Cs3Ag2Cl3Br2 (I4/mmm, #139) by BEEF-vdW (remark: doubtful: it includes the strain energy of another functional's geometry) => E_f -1.5 eV atom⁻¹
NiSe2 (nickel diselenide) (I41/amd, #141) by MACE-MPA-0 (machine-learned potential) => E_f -0.2 eV atom⁻¹ [experiment: NiSe2 (Pa-3): formation enthalpy -115.5 kJ/mol (298.15 K, direct reaction calorimetry)]
Zr2Ni3Sn2 (R3m) by HSE06 hybrid DFT (remark: doubtful: it includes the strain energy of another functional's geometry) => E_f -0.6 eV atom⁻¹
HfNb2Zr3GeSi2 (Amm2) by PET-MAD-S 1.6 (machine-learned potential) => E_f -0.6 eV atom⁻¹
V-Mo-Mn-Fe compound V4Mo2MnFe (Pmm2, #25) by r2SCAN meta-GGA => E_f -0.1 eV atom⁻¹
Ba2SrIn2AsP3 (Cm, #8) by r2SCAN meta-GGA => E_f -1.0 eV atom⁻¹
ZrPtSi (zirconium platinum silicide) (P-62m, #189) by DFT (PBEsol) => E_f -1.2 eV atom⁻¹
Ta4MoS10 (tantalum molybdenum sulfide) (R3m, #160) by rVV10 => E_f -1.1 eV atom⁻¹
Fe-Sn compound Fe3Sn (P63/mmc, #194) by DFT (PBEsol) => E_f 0.0 eV atom⁻¹
InAl3P2As2 (R3m, #160) by vdW-DF-cx (remark: doubtful: it includes the strain energy of another functional's geometry) => E_f -0.4 eV atom⁻¹
Sr2MoWO6 (strontium molybdenum tungsten oxide) (C2/m, #12) by r2SCAN meta-GGA => E_f -2.6 eV atom⁻¹
Ti5VPb2O (titanium vanadium lead oxide) (Cm, #8) by r2SCAN meta-GGA => E_f -0.7 eV atom⁻¹
Al2S2Te (I41md, #109) by DFT (PBEsol) => E_f -0.9 eV atom⁻¹
Ba-Zn-Ag-Pb compound Ba4ZnAg3Pb4 (Imm2, #44) by r2SCAN meta-GGA (remark: doubtful: it includes the strain energy of another functional's geometry) => E_f -0.5 eV atom⁻¹
Zr3PtN (zirconium platinum nitride) (Cmcm, #63) by optPBE-vdW (remark: doubtful: it includes the strain energy of another functional's geometry) => E_f -1.3 eV atom⁻¹
Ti-Ni compound Ti2Ni3 (Cmcm, #63) by r2SCAN meta-GGA => E_f -0.4 eV atom⁻¹
Mg-Zr-Rh compound MgZrRh (Pnma, #62) by r2SCAN meta-GGA => E_f -0.6 eV atom⁻¹
BaGa4O7 (barium gallium oxide) (Pmn21, #31) by MACE-MPA-0 (machine-learned potential) => E_f -2.2 eV atom⁻¹
Li-Ag-Au compound Li3Ag3Au5 (Cm, #8) by vdW-DF-cx (remark: doubtful: it includes the strain energy of another functional's geometry) => E_f -0.3 eV atom⁻¹
SrRhAuGa2 (P4/nmm) by rev-vdW-DF2 (remark: doubtful: it includes the strain energy of another functional's geometry) => E_f -0.6 eV atom⁻¹
ordered ZnSe0.75Te0.25 (I-42m, #121) by DFT (PBEsol) => E_f -0.6 eV atom⁻¹
Yb-Ga compound YbGa (Pm-3m, #221) by PET-OMat-S (machine-learned potential) => E_f -0.6 eV atom⁻¹
InAl4As3Sb2 (C2) by r2SCAN meta-GGA => E_f -0.4 eV atom⁻¹
Cd2Hg2ZnS5 (cadmium mercury zinc sulfide) (Cm, #8) by SOGGA (remark: doubtful: it includes the strain energy of another functional's geometry) => E_f -0.4 eV atom⁻¹
Pd5O8 (palladium oxide) (F-43m, #216) by HSE06 hybrid DFT => E_f -0.1 eV atom⁻¹
elpasolite Cs2NaUCl6 by PET-OMat-S+D3(BJ) (machine-learned potential) => E_f -2.1 eV atom⁻¹ [experiment: formation enthalpy -2200 kJ/mol (298.15 K, solution calorimetry)]
SrMg3La2 (P4/mmm) by MACE-MPA-0 (machine-learned potential) => E_f -0.1 eV atom⁻¹
Pd-Ag-Sn compound PdAg5Sn2 (P3m1, #156) by r2SCAN-L (remark: doubtful: it includes the strain energy of another functional's geometry) => E_f 0.1 eV atom⁻¹
AlBAs2 (R3m, #160) by PET-MAD-S 1.6 (machine-learned potential) => E_f -0.1 eV atom⁻¹
Co-Cu-Al compound CoCuAl3 (R3m, #160) by SevenNet-l3i5 (machine-learned potential) => E_f 0.0 eV atom⁻¹
La-Y-Ag-Au compound LaY3AgAu (I4/mmm, #139) by SOGGA => E_f -0.4 eV atom⁻¹
VNiGe (vanadium nickel germanide) (P21/m, #11) by N12 (remark: doubtful: it includes the strain energy of another functional's geometry) => E_f -0.5 eV atom⁻¹